Computed values

| Formula | Symmetry | System | Theory | Remark | Result | lab value |
|---|---|---|---|---|---|---|
| Fe5Co2 intermetallic | Fmmm, No. 69 | +2.4% biaxial strain in the (001) plane, other dimensions held | PBE | - | density of states within about 0.2 eV of the Fermi level 0.753 states/eV per atom; spin polarisation near the Fermi level -32.50 %; largest spin moment on one atom 2.703 μB; energy relative to the unstrained cell 15.77 meV/atom; mean in-plane stress, positive in tension 8.795 GPa | - |
| CoAgRu intermetallic | Imm2, No. 44 | on the lattice of CoAgCu | PBEsol | - | density of states within about 0.2 eV of the Fermi level 1.206 states/eV per atom; mean Fermi velocity 2.338 10⁵ m/s; spin polarisation near the Fermi level 23.77 %; largest spin moment on one atom 0.970 μB | - |
| cupric bromide | P-3m1, No. 164 | - | vdW-DF | - | density of states within about 0.2 eV of the Fermi level 1.221 states/eV per atom; mean Fermi velocity 1.544 10⁵ m/s; spin polarisation near the Fermi level -81.28 %; largest spin moment on one atom 0.396 μB | CuBr2 (C2/m): ordered moment = 0.39 μB (for Cu, 1.8 K, neutron powder diffraction) |
| SSe5Ti3 | - | ultrathin sheet | revPBE | - | density of states within about 0.2 eV of the Fermi level 0.248 states/eV per atom | - |
| CuAl intermetallic | Fd-3m, No. 227 | - | revPBE | - | density of states within about 0.2 eV of the Fermi level 0.421 states/eV per atom; mean Fermi velocity 8.742 10⁵ m/s | - |
| β-Ti3Au | Pm-3n | +1.6% biaxial strain in the (001) plane | SCAN | - | density of states within about 0.2 eV of the Fermi level 0.904 states/eV per atom; energy relative to the unstrained cell 6.887 meV/atom; mean in-plane stress, positive in tension 4.933 GPa | - |
| Li3Al2 intermetallic | R-3m, No. 166 | +3% biaxial strain in the (0001) plane, other dimensions held | SCAN | - | density of states within about 0.2 eV of the Fermi level 0.194 states/eV per atom | - |
| alpha-calcium | - | - | PBEsol | - | density of states within about 0.2 eV of the Fermi level 1.313 states/eV per atom; mean Fermi velocity 3.841 10⁵ m/s; Drude plasma energy (mean over directions) 4.282 eV; resistivity times mean free path, ρλ (mean over directions) 11.83 10⁻¹⁶ Ω m² | - |
| Pd2AgSn2 intermetallic | P3m1, No. 156 | - | RPBE | - | density of states within about 0.2 eV of the Fermi level 0.349 states/eV per atom | - |
| CdSn3O4 (cadmium tin oxide) | Pmm2, No. 25 | at 4.5 GPa | r2SCAN+D3(BJ) | doubtful | density of states within about 0.2 eV of the Fermi level 0.085 states/eV per atom | - |
| Co2PtNiSi4 (cobalt platinum nickel silicide) | Pm, No. 6 | - | WC | - | density of states within about 0.2 eV of the Fermi level 0.240 states/eV per atom | - |
| Pd5NiGeSi2 | Amm2 | - | BLYP | - | density of states within about 0.2 eV of the Fermi level 0.246 states/eV per atom | - |
| In3Ga intermetallic | Cmmm, No. 65 | at 4 GPa | PBE | - | density of states within about 0.2 eV of the Fermi level 0.434 states/eV per atom | - |
| Hg2CuSn intermetallic | Fm-3m, No. 225 | - | r²SCAN | - | density of states within about 0.2 eV of the Fermi level 0.479 states/eV per atom; mean Fermi velocity 11.39 10⁵ m/s | - |
| Pd3Si2 (palladium silicide) | P-6m2, No. 187 | - | WC | - | density of states within about 0.2 eV of the Fermi level 0.467 states/eV per atom | - |
| Li3SbAs2Cl2 | Fmm2 | at 3 GPa | MS2 | - | density of states within about 0.2 eV of the Fermi level 0.132 states/eV per atom | - |
| rock-salt hafnium mononitride | - | - | PBE+SOC | - | density of states within about 0.2 eV of the Fermi level 0.309 states/eV per atom; mean Fermi velocity 10.47 10⁵ m/s | - |
| RuWMo2 intermetallic | Fm-3m, No. 225 | - | rSCAN | - | density of states within about 0.2 eV of the Fermi level 1.248 states/eV per atom; mean Fermi velocity 3.872 10⁵ m/s | - |
| Fe2Co3Ni3 intermetallic | Pmmm, No. 47 | +2.4% uniaxial strain along [100] | PBEsol | - | density of states within about 0.2 eV of the Fermi level 0.866 states/eV per atom; spin polarisation near the Fermi level -62.07 %; largest spin moment on one atom 2.687 μB | - |
| zirconium mononitride | F-43m, No. 216 | on the lattice of NbN | LDA | - | density of states within about 0.2 eV of the Fermi level 0.315 states/eV per atom; mean Fermi velocity 7.133 10⁵ m/s | - |
| WCu intermetallic | R-3m, No. 166 | - | PBE+SOC | - | density of states within about 0.2 eV of the Fermi level 0.561 states/eV per atom; mean Fermi velocity 5.690 10⁵ m/s | - |
| Li4Au2PbSn | R3m | - | PBE | - | density of states within about 0.2 eV of the Fermi level 0.245 states/eV per atom | - |
| CuCdGa4Bi4 intermetallic | C222, No. 21 | at 4.5 GPa | BLYP | - | density of states within about 0.2 eV of the Fermi level 0.433 states/eV per atom | - |
| HfVSe4 (hafnium vanadium selenide) | P2/m, No. 10 | +1.5% biaxial strain in the (100) plane, other dimensions held | PBEsol | doubtful: the average over energy may be far from the value at the Fermi level itself, and can even change the other way | density of states within about 0.2 eV of the Fermi level 0.488 states/eV per atom; spin polarisation near the Fermi level 75.50 % | - |